HSE06 gives MgNaAgSnS4 (I-4) (+2.4% uniaxial strain along [001]) a calculated minimum direct energy gap of 2.605 eV.
Experimentally, unstrained GeO2 (rutile, P42/mnm) has a band gap of 4.68 eV. r2SCAN predicts that alpha-PbO2-type GeO2 (Pbcn) (+3% shear strain between [010] and [100]) has a calculated minimum direct energy gap of 2.800 eV.
DD-RSH-CAM predicts that CaHfO3 (R-3c) has a calculated minimum direct energy gap of 7.155 eV.
GW (G0W0 from PBEsol) predicts that NaC2O2 (C2/m) has a calculated minimum direct energy gap of 5.106 eV.
DSH predicts that TiPb2F8 (C2/m) (same cell size and shape as Sn2TiF8) has a calculated minimum direct energy gap of 6.384 eV.
DSH predicts that dilithium oxide (Fm-3m) (+4.5% uniaxial deformation along [001]) has a calculated minimum direct energy gap of 8.949 eV.
In the lab, HfSe2 (1T, P-3m1) shows a smallest direct gap of 2.02 eV (reflectivity). HISS predicts that hafnium(IV) selenide (R-3m) has a calculated minimum direct energy gap of 2.659 eV.
HSE06 predicts that HgNa2SiS4 (I-42m) has a calculated minimum direct energy gap of 2.812 eV and a harmonic average of the effective mass of holes over crystal directions of 1.309 m0.
vdW-DF3-opt2 gives Al2AgCuC2O2Cl8 (P1) (-0.75% uniaxial deformation along [010]) a calculated minimum direct energy gap of 3.611 eV.
r2SCAN+rVV10 predicts that CuAuIn2S4 (I-4) (remark: doubtful: the gap is so narrow that the bands may be crossed or inverted) has a calculated minimum direct energy gap of 0.050 eV.
HSE06 predicts that B2PSb (R3m) (-1% uniaxial deformation along [11-20]) has a calculated minimum direct energy gap of 1.734 eV.
PBEsol+D3 gives Cd4SeTe3 (P-4m2) a calculated minimum direct energy gap of 0.440 eV.
B3LYP predicts that Ga2BP3 (P3m1) (-2.4% uniaxial deformation along [0001]) has a calculated minimum direct energy gap of 2.056 eV.
HSE06 gives KNaSeO4 (I-4) a calculated minimum direct energy gap of 5.876 eV.
QSGW gives BaAsH (P21/m) a calculated minimum direct energy gap of 1.938 eV.
HSE06 predicts that V2PdO6 (P-1) (same cell size and shape as CuV2O6) has a calculated minimum direct energy gap of 2.266 eV.